Calculations on a (11-20)-oriented surface of InGaSb2 (P3m1) (thickness t = 6.7 Å) with r2SCAN+rVV10 yield a calculated lowest direct bandgap of 1.115 eV. In the lab, bulk Ga0.5In0.5Sb (alloy, F-43m) shows a band gap of 0.34 eV. Calculations on the (010) surface of GeSi5 (Imm2) (11.6 Å film, hydrogen-capped) with DFT-PBEsol yield a calculated lowest direct bandgap of 0.834 eV. Calculations on molybdomenite (PbSeO3) with HSE06@PBE yield a calculated lowest direct bandgap of 3.904 eV. When it is measured, the band gap is 3.17 eV. With DFT (LDA), we obtain for a free-standing 2D crystal of Ga2SeS (P3m1) (thickness of 2 layers) a calculated lowest direct bandgap of 1.853 eV. With PBE0@PBE, we obtain for a (110)-oriented surface of SiO2 (C2221) (thickness t = 4.3 Å) a calculated lowest direct bandgap of 8.263 eV. As measured, bulk SiO2 (P42/mnm) has an optical gap of 8.75 eV (single crystal, 290 K, optical absorption threshold). Calculations on Sn2SSe3 (Pm) with PBEsol+D3(BJ) yield a calculated lowest direct bandgap of 0.715 eV. Calculations on a (100)-oriented surface of AlNO4 (P21) (thickness t = 7.8 Å) with PBE0@PBE yield a calculated lowest direct bandgap of 5.021 eV. Calculations on a (110)-oriented surface of Ta2O5 (Cmmm) (thickness t = 11.0 Å) with DFT (LDA) yield a calculated lowest direct bandgap of 2.832 eV. Experiment gives bulk Ta2O5 (Amm2) a band gap of 4.0 eV (powder, diffuse reflectance). With HSE06@PBE, we obtain for the (11-20) surface of SiGe (R-3m) (3.9 Å film, hydrogen-capped) a calculated lowest direct bandgap of 2.820 eV. With DFT (r2SCAN), we obtain for a (11-20)-oriented surface of In2GaAs3 (P3m1) (thickness t = 6.3 Å) a calculated lowest direct bandgap of 0.992 eV. Calculations on a (010)-oriented surface of AuLiTe4 (P2/c) (thickness t = 13.1 Å) with DFT-PBE yield a calculated lowest direct bandgap of 0.802 eV. Calculations on Ga2AlAsSb2 (Imm2) with HSE06@PBE yield a calculated lowest direct bandgap of 0.804 eV. With HSE06@PBE, we obtain for a sheet of GaTeCl (Pnnm) (3 layers) a calculated lowest direct bandgap of 3.007 eV. Calculations on the (11-20) surface of AlGaN2 (P3m1) (7.9 Å film) with PBE0@PBE yield a calculated lowest direct bandgap of 4.142 eV. Calculations on the (10-10) surface of wurtzite InAs (P63mc) (11.2 Å film) with WC yield a calculated lowest direct bandgap of 0.674 eV. As measured, InAs (wurtzite, P63mc) has a band gap of 0.44 eV (nanostructure, 300 K, polarized photocurrent spectroscopy). With PBEsol+D3(BJ), we obtain for a sheet of rhombohedral Sb2Se3 (R-3m) (2 layers) a calculated lowest direct bandgap of 0.302 eV. In the lab, bulk Sb2Se3 (orthorhombic, Pnma) shows a smallest direct gap of 1.17 eV (298 K). With HSE06@PBE, we obtain for a (111)-oriented surface of antifluorite Mg2Ge (thickness t = 14.7 Å) a calculated lowest direct bandgap of 1.379 eV. In the lab, bulk Mg2Ge (antifluorite, Fm-3m) shows a smallest direct gap of 1.64 eV (E0 transition at k = 0, tentative assignment, electroreflectance). Calculations on a free-standing 2D crystal of BN (Fmm2) (thickness of 3 layers) with rev-vdW-DF2 yield a calculated lowest direct bandgap of 4.156 eV. Experimentally, BN (hexagonal (layered), P63/mmc) has a smallest direct gap of 6.42 eV (film, 300 K, photocurrent excitation spectroscopy). With HSE06+D3(BJ), we obtain for a free-standing 2D crystal of 4H-GaSe (thickness of 4 layers) a calculated lowest direct bandgap of 1.967 eV. In the lab, GaSe (P63mc) shows a band gap of 2.3 eV (film, 3 layers, 77 K, scanning tunnelling spectroscopy). With HSE06@PBE, we obtain for Rb5H4Cl (I4/mmm) a calculated lowest direct bandgap of 3.780 eV. Calculations on the (001) surface of MgO (Fm-3m) (8.4 Å film) with DFT-PBE yield a calculated lowest direct bandgap of 3.702 eV. Experimentally, bulk MgO (rock salt, Fm-3m) has a band gap of 7.83 eV. Calculations on a (010)-oriented surface of Sc4AlN5 (Immm) (thickness t = 4.4 Å) with HSEsol yield a calculated lowest direct bandgap of 1.839 eV. Calculations on a (010)-oriented surface of PbSn3O8 (Cmmm) (thickness t = 10.3 Å) with r2SCAN+D3(BJ) yield a calculated lowest direct bandgap of 0.593 eV. Calculations on InAlN2 (R-3m) with DFT-PBE yield a calculated lowest direct bandgap of 2.126 eV. When Al0.5In0.5N (alloy, wurtzite, P63mc) is measured, the optical gap is 2.56 eV (film, sputtered on sapphire, degenerate n-type 10^20-10^21 cm-3, Burstein-Moss shifted).